DFT results

Ni2Ta5 in I4/mmm, tetragonal, at the lattice parameters of Ta5Pd2 by r²SCAN+rVV10 → electronic density of states near the Fermi level (within about 0.2 eV) 0.981 states/eV per atom
NaRb2P in P63/mmc, hexagonal, +0.75% equibiaxial strain in (0001) by DFT-HSE06 → a-axis lattice constant 5.334 angstrom, length of lattice vector c 11.18 angstrom, density 2.712 g/cc, average nearest-neighbor distance 3.323 angstrom, shortest Rb–neighbor distance in the first coordination shell 3.566 angstrom, maximum distance from Rb to its first-shell neighbors 3.791 angstrom
2H-WS2, at 4.5 GPa by GFN1-xTB (tight binding) → volume 16.1 Å³/atom; vs experiment: WS2 (P63/mmc) at ambient pressure: volume 17.68 Å³/atom (diffraction)
TiGe2 in P6222, hexagonal by HISS → electronic density of states near the Fermi level (within about 0.2 eV) 0.333 states/eV per atom
PtNi2Al3 in P4/mmm by r²SCAN+rVV10 → ΔH_f -0.76 eV atom⁻¹
Au2Y2SO3 in Pm, monoclinic by OFR2 → hole effective mass (harmonic mean over directions) 1.499 m₀
SrCu2O2 in I41/amd by DSH → computed smallest direct gap 4.200 eV; vs experiment: optical gap 3.3 eV (tetragonal, direct, approximate)
Ni2TiSi2 in I4/mmm, tetragonal by HISS → lowest zone-centre optic mode frequency (negative when imaginary) 148.6 cm⁻¹
ordered Cd0.75Zn0.25S0.75Te0.25 in Pm, monoclinic, -0.5% equibiaxial strain in (010) by DFT-PBEsol (remark: without LO-TO splitting) → ω_max(Γ) 304 cm⁻¹
Co3Y2Ge in R-3m, rhombohedral by DFT-HSE06 → bulk modulus B 131 GPa
ordered Sc0.25In0.5Al0.25N in I-4, tetragonal by DFT-PBEsol → computed smallest direct gap 1.897 eV
YZrAl6 in P-6m2 by DFT-PBEsol → electron-phonon resistivity at 300 K 71.1 uOhm cm
Ga4AlP4As in I-4m2 by DFT (LDA) → lowest zone-centre optic mode frequency (negative when imaginary) 71.32 cm⁻¹
GaInAlAsP2 in C2221, orthorhombic by DFT-PBEsol (remark: doubtful) → direction-averaged optical dielectric constant 10.74, long-wavelength index of refraction (isotropic average) 3.277
scheelite-type TcKO4 in I41/a, tetragonal by DFT-PBEsol (remark: without LO-TO splitting) → ω_max(Γ) 922 cm⁻¹
ScZrInGa in P4mm by HISS (remark: doubtful) → mean Fermi velocity ⟨v_F⟩ 4.349 10⁵ m/s